First-principles data

PBEsol run on lanthanum scandium aluminum oxide (La2ScAlO6) (No. 187) finished: reciprocal of the direction-averaged inverse hole effective mass = 2.284 m_0
GLLB-SC run on ScGe2SbTe5 (No. 156) finished: reciprocal of the direction-averaged inverse hole effective mass = 0.133 m_0
SevenNet-0 (machine-learned potential) run on cubic PZO finished: average volume per atom = 14.9 Å^3/atom; vs experiment: PbZrO3 (Pbam): volume = 14.25 Å³/atom (300 K, diffraction)
LDA run on magnesium zinc oxide (MgZn2O3) (No. 156) finished: average volume per atom = 11.4 Å^3/atom